First-principles data

In the lab, GdRu2Ge2 (I4/mmm) shows a = 4.232, c = 9.88 Å (single crystal, 300 K, single-crystal X-ray diffraction). At the PBEsol level, tetragonal gadolinium ruthenium germanide GdRu2Ge2 in I4/mmm shows a unit cell dimension a of 4.212 angstrom, a c of 9.850 angstrom, a D_calc of 9.592 g/cm³, a mean NN distance of 2.581 angstrom, a minimum first-shell coordination distance d_min of Gd of 3.240 angstrom and a first-shell Gd bond distance (max.) of 3.646 angstrom.